First-principles data

Calculations on cubic MnZn3 in Pm-3m with r2SCAN (remark: not the ground state; doubtful) yield a volume of 13.9 Å³/atom. In experiments on MnZn3 (Pm-3m), the volume is 14.38 Å³/atom (diffraction).
With PBEsol, we obtain for rock-salt ZrN a volume of 11.8 Å³/atom. In the lab, it shows a volume of 11.99 Å³/atom (diffraction).